Simulation summary

According to DFT (PBE), Bi3Li2NaS6 (#12) (-1.5% biaxial strain in the (010) plane) has a static relative permittivity of 152.2.
According to DFT (PBEsol), Ge5Si9 (R3m) (remark: doubtful) has a static relative permittivity of 14.6.
At the DFT-LDA level, AlGaAs2 (#115) (on the lattice of GaAlP2) (remark: doubtful) shows a static relative permittivity of 11.8.
According to DFT (PBE), ZnMgSe2 (#156) (+0.5% uniaxial strain along [1-100]) has a static relative permittivity of 9.1.
According to DFT-LDA, HfZrO4 (Cmmm) has a static relative permittivity of 28.2. When Hf0.5Zr0.5O2 (ferroelectric orthorhombic, Pca21) is measured, the static permittivity is 40 (film, 10 nm, C-V measurement).
According to DFT (PBE), ZnMg2O3 (#164) (-3.6% uniaxial strain along [0001]) has a static relative permittivity of 14.2.
At the r2SCAN+D4 level, w-aluminum nitride shows a static relative permittivity of 8.1. Measurements on AlN (P63mc) find a static permittivity of 8.7 (ceramic, 298 K, at 1 kHz).
At the DFT (PBEsol) level, titanium dioxide (#62) (+2.25% shear strain between [100] and [010]) shows a static relative permittivity of 13.1. As measured, unstrained TiO2 (rutile, P42/mnm) has a static permittivity of 173 (single crystal, along the principal crystal axis).
At the DFT-LDA level, beta-lithium nitride (+2.25% biaxial strain in the (10-10) plane) shows a static relative permittivity of 13.1. When unstrained Li3N (P6/mmm) is measured, the static permittivity is 10.5 (in the basal plane, infrared reflectivity).
According to DFT (PBEsol), LiInO2 (I41/amd) has a static relative permittivity of 23.1.
At the DFT (PBEsol) level, 4H-zinc sulfide shows a static relative permittivity of 8.9. Experiment gives ZnS (sphalerite, F-43m) a static permittivity of 8.37 (298 K, at 10 kHz).
At the DFT-LDA level, Mg2CdZnO4 (P3m1) (at 1.5 GPa) (remark: doubtful) shows a static relative permittivity of 7.7.
According to PBE+D3(BJ), trigonal selenium (#154) (+2% biaxial strain in the (0001) plane, other dimensions held) (remark: doubtful) has a static relative permittivity of 21.5. As measured, unstrained Se (trigonal, P3121) has a static permittivity of 8.5.
At the DFT (PBE) level, parascandolaite (potassium magnesium fluoride) (+1% biaxial strain in the (110) plane) shows a static relative permittivity of 7.2. As measured, unstrained KMgF3 (Pm-3m) has a static permittivity of 5.39 (single crystal, infrared reflectivity at room temperature).
At the DFT (PBEsol) level, zinc-blende GeC (F-43m) (-0.75% biaxial strain in the (110) plane) shows a static relative permittivity of 10.9.
At the DFT-LDA level, lead titanate (#99) (+1.2% biaxial strain in the (100) plane) shows a static relative permittivity of 145.2. In the lab, unstrained PbTiO3 (tetragonal perovskite, P4mm) shows a static permittivity of 200 (298 K).